Calculated properties

hexagonal ZrAgZn (space group No. 187)
functional: DFT-PBEsol
cell volume per atom: 17.2 Å³/atom

Rh3AsP (space group I212121)
functional: PET-MAD-S 1.6 (machine-learned potential)
cell volume per atom: 14.7 Å³/atom

tetragonal Mg5ZnO6 (space group No. 115)
functional: DFT (r2SCAN)
cell volume per atom: 14.4 Å³/atom

Al3Zr (space group P4/mmm)
functional: rSCAN
cell volume per atom: 17.8 Å³/atom
measured: Al3Zr (I4/mmm): volume 17.26 Å³/atom (diffraction)